{"formula": "GeIn2Na2Se6", "sg": "No. 9", "xc": "HSE06", "formation energy [eV/atom]": -0.81}
{"formula": "AlGeNa", "sg": "No. 129", "xc": "r²SCANh", "formation energy [eV/atom]": -0.27}
{"formula": "cyanospinel potassium mercuricyanide", "xc": "HSEsol", "formation energy [eV/atom]": 0.06, "experiment": "formation enthalpy = -32.2 kJ/mol"}
{"formula": "delafossite silver indium oxide", "sg": "No. 166", "xc": "revPBE", "formation energy [eV/atom]": -0.93}
{"formula": "ε-FeSi", "sg": "P213", "xc": "HSE06+D3", "formation energy [eV/atom]": -0.26, "experiment": "formation enthalpy = -78.5 kJ/mol, or -0.407 eV per atom (at 298 K, by metal solution calorimetry)"}
{"formula": "Ba2BiInS5", "sg": "No. 36", "xc": "r²SCAN+D3", "formation energy [eV/atom]": -1.52}
{"formula": "perrhenic anhydride (Re2O7)", "sg": "No. 19", "xc": "PET-OMat (a learned potential that was trained on PBE), at its own relaxed structure and not DFT's", "formation energy [eV/atom]": -1.50, "experiment": "formation enthalpy = -1240 kJ/mol"}
{"formula": "Au3Ho", "sg": "No. 59", "xc": "LDA", "formation energy [eV/atom]": -0.77}
{"formula": "Cu2S4SnTl2", "sg": "No. 72", "xc": "HSE06, corrected for spin-orbit coupling", "formation energy [eV/atom]": -0.37}
{"formula": "cubic cesium sodium iron chloride", "xc": "r2SCAN", "formation energy [eV/atom]": -1.84}
{"formula": "iodine(I) chloride (ICl)", "sg": "No. 14", "xc": "HSE06", "remark": "it relaxed far from the starting structure", "formation energy [eV/atom]": -0.15, "experiment": "formation enthalpy = -8.44 kcal/mol (α, 298 K)"}
{"formula": "CsLaO12P4", "sg": "No. 4", "xc": "HSE06+D3", "formation energy [eV/atom]": -2.62}
{"formula": "ScRh3", "sg": "Pm-3m", "xc": "r2SCAN", "formation energy [eV/atom]": -0.65, "experiment": "formation enthalpy = -206.8 kJ/mol (powder, direct synthesis calorimetry)"}
{"formula": "aluminum chloride oxide (AlOCl)", "sg": "No. 59", "xc": "rVV10", "formation energy [eV/atom]": -2.54, "experiment": "formation enthalpy = -794.8 kJ/mol, or -2.746 eV/atom (powder, 298 K, solution calorimetry)"}
{"formula": "cadmium monoxide (CdO)", "sg": "No. 225", "xc": "PBEsol", "formation energy [eV/atom]": -1.07, "experiment": "formation enthalpy = -61.7 kcal/mol (monteponite, 298 K)"}
{"formula": "Cu2La", "sg": "No. 191", "xc": "revPBE+D3", "formation energy [eV/atom]": -0.06}